DFT results

crystal	symmetry	theory	shear modulus [GPa]	Young's modulus [GPa]	Poisson ratio	density [g/cm³]	hydrostatic bulk modulus [GPa]	universal anisotropy index	experiment
Y4SiN3	P63/mmc	DFT-r2SCAN	93.0	227	0.22	5.27	135	0.01	-
C6H8CdN10S2	P21/c	r2SCAN+rVV10	8.2	21.5	0.31	2.14	17.1	1.6	-
MnCr2S4 (manganese thiochromite)	C2/m	DFT-r2SCAN	45.3	112	0.24	3.91	70.0	0.33	-
SrCaAuAl	Amm2	DFT-r2SCAN	11.9	31.9	0.34	4.98	33.9	2.9	-
Cr2MnC2	Cmcm	DFT-r2SCAN	134	335	0.25	6.69	219	0.26	-
CrAsSe3	Pnma	r2SCAN+rVV10	22.2	54.8	0.23	5.37	30.3	1.4	-
CrPt4Cu3	I4/mmm	DFT-r2SCAN	74.5	200	0.34	15.5	209	0.88	-
BaCo2Al5	Immm	DFT-r2SCAN	48.5	115	0.18	4.32	56.0	0.71	-
KSnAs	P63mc	r2SCAN+rVV10	19.7	48.7	0.24	4.16	30.3	0.11	-
AsS	Pbcn	r2SCAN+rVV10	15.9	39.1	0.23	3.98	22.3	2.7	AsS (P21/c): bulk modulus = 8.1 GPa (energy-dispersive X-ray diffraction); AsS (realgar, P21/c): density = 3.56 g/cm³
MnTaS4	C2/m	r2SCAN+rVV10	24.4	60.1	0.23	5.14	31.8	2.9	-
Ca2Pd2Au3	C2/m	DFT-r2SCAN	27.5	75.0	0.36	10.4	89.2	0.75	-